Formula  Symmetry  Method  ΔH_f [eV atom⁻¹]  observed
tetragonal LiMnO2  I-42d  HSE06  -1.84  LiMnO2 (Pmmn): formation enthalpy -839.4 kJ/mol, or -2.175 eV/atom (powder, 300 K)
orthorhombic NiSe2  Pnma  r2SCAN+rVV10  -0.29  NiSe2 (Pa-3): formation enthalpy -108.9 kJ/mol (298 K, quoted from Gmelin's Handbook of Inorganic Chemistry)